CdS (cadmium sulphide) (I4/m, #87) | PET-OMat-S (machine-learned potential) | V/N: 31.2 Å³ per atom; vs measured: CdS (F-43m): volume = 24.81 Å³/atom (diffraction)
Mg2Zn3S5 (I4/mmm) | r2SCAN meta-GGA | formation energy: -1.08 eV per atom